At the PET-OMAD-S (machine-learned potential) level, HfNbC<sub>2</sub> in #123 shows a shear modulus (Hill average) of 160.0 GPa, a Young's modulus (Hill average) of 396.6 GPa, an elastic constant C11 of 460.4 GPa, an elastic constant C12 of 203.3 GPa, an elastic constant C13 of 95.73 GPa and an elastic constant C33 of 573.6 GPa.
Measurements on SiC (F-43m) at ambient pressure find a volume of 10.35 Å³/atom (diffraction). According to DFT-PBE, 3C-SiC in F-43m (at 4 GPa) has a volume of 10.3 Å³/atom.